| formula | space group | method | remark | result | experiment |
|---|---|---|---|---|---|
| CMn3Nb2Ta | Fdd2, orthorhombic | r2SCAN | - | net magnetization 0.32 μ_B/atom | - |
| AgAu5I6 | C2/m, monoclinic | HSE06+D3 | - | cell volume per atom 31.3 Å³ per atom | - |
| LaCoGeH | P4/nmm | r2SCAN | - | formation energy per atom -0.63 eV/atom | - |
| β-As2Mg3 | - | r2SCAN | - | r2SCAN (∂p/∂T)_V at room temperature 3.03 MPa/K | - |
| AgClF | Cmmm | r2SCAN | - | cell volume per atom 19.2 Å³ per atom | - |
| Pt3Si5Y2 | Ibam, orthorhombic | r2SCAN | - | formation energy per atom -1.02 eV/atom | - |
| Cs3Cu3Sb2 | C2/m, monoclinic | HSEsol | - | computed E_gap 0.00 eV | - |
| FeO4V | P-43m, cubic | r2SCAN+U | - | cell volume per atom 11.9 Å³ per atom | FeO4V (Cmcm): volume 11.86 Å³/atom (diffraction) |
| As2Mg2Sr | P-3m1, trigonal | PBE | - | cell volume per atom 25.4 Å³ per atom | - |
| CuFe2Lu4O12 | C2, monoclinic | r2SCAN+U | - | site magnetic moment (max.) 4.04 μ_B; magnetisation μ0M 0.00 T; magnetic energy difference ΔE = E_other − EFM (lowest-energy other order) -20 meV per magnetic atom | - |
| C4N3Na | R-3c, rhombohedral | r2SCAN | - | cell volume per atom 14.0 Å³ per atom | - |
| AlO3Sb | P-31m, trigonal | PBE | - | cell volume per atom 19.4 Å³ per atom | - |
| F6NiTc | I4/m, tetragonal | r2SCAN+U | - | energy of antiparallel relative to parallel spins with identical cell and atomic positions 1.5 meV per magnetic atom; change in ferromagnetic stabilization energy per 1% increase in volume 0.93 meV per magnetic atom; excess volume ΔV/V of the FM configuration over the antiparallel configuration 0.46 %; moment magnitude with parallel spin alignment relative to that with antiparallel alignment 1.01; magnitude of the shift in the ferromagnetic stabilization energy relative to antiparallel order for a 1% larger cell volume 0.93 meV per magnetic atom; absolute volumetric strain at which the two magnetic states would have equal energy 1.6 % | - |
| TlSe-type In0.5Ga0.5Te | - | PBE | - | net magnetization 0.00 μ_B/atom | - |
| IrRhSn2Ta2 | F-43m, cubic | r2SCAN | - | formation energy per atom -0.57 eV/atom | - |
| NaV4O10 | Pna21 | r2SCAN+U | the magnetic order is undecided | site magnetic moment (max.) 0.71 μ_B; magnetisation μ0M 0.07 T | - |
| LaPRh | P63/mmc, hexagonal | r2SCAN | - | density 7.31 g/cm³; E_hull (compound itself excluded from the hull) 20 meV/atom; atomisation energy per atom 5.63 eV/atom; DOS at the Fermi level 0.77 per eV per atom | - |
| Cs2O3Te | P-3, trigonal | PBE | - | density 4.34 g/cm³; E_hull (compound itself excluded from the hull) -127 meV/atom; atomisation energy per atom 3.68 eV/atom | - |
| AcBiFe2O6 | Pmc21, orthorhombic | HSE06 | - | computed E_gap 3.85 eV | - |
| BiCu3Ir4O12 | Im-3, cubic | r2SCAN | - | formation energy per atom -0.82 eV/atom | - |
| Cu2FeNa3O6 | C2/m, monoclinic | spin-polarised G0W0 from HSE06 | - | onset of empty d states above EC in HSE06-based G0W0 0.00 eV | - |
| Ce2EuO4 | Fd-3m, cubic | r2SCAN | - | density 6.34 g/cm³; E_hull (compound itself excluded from the hull) 57 meV/atom; atomisation energy per atom 6.49 eV/atom | - |
| CoMnSe4 | P2/m, monoclinic | r2SCAN | the magnetic order is undecided | net magnetization 0.39 μ_B/atom | - |
| Ge2LiNi4Zn | R-3m, rhombohedral | r2SCAN | - | net magnetization 0.00 μ_B/atom | - |
| AsCoLiO4 | I-42d, tetragonal | HSE06 | - | formation energy per atom -1.61 eV/atom | - |
| MnO3Si clinopyroxene | - | r2SCAN+U | - | cell volume per atom 11.5 Å³ per atom | volume 11.39 Å³/atom (diffraction) |
| AlBTc | Cmcm, orthorhombic | r2SCAN | - | formation energy per atom -0.41 eV/atom | - |
| Fe5NiAs6 | Cm | r2SCAN | - | cell volume per atom 14.5 Å³ per atom | - |
| CdCoHgO6W | P1, triclinic | r2SCAN+U | - | net magnetization 0.00 μ_B/atom | - |
| B2MnO4 | Pbcn, orthorhombic | r2SCAN+U | - | shear modulus of elasticity 32 GPa; E-modulus 83 GPa | - |
| ISbSe | I41md, tetragonal | HSE06 | - | computed minimum direct energy gap 2.08 eV | - |
| Ac2MgO6Zr | C2/m, monoclinic | r2SCAN | - | O2 release energy 11.80 eV per molecule; first-stage gravimetric O2 release capacity 8.2 % | - |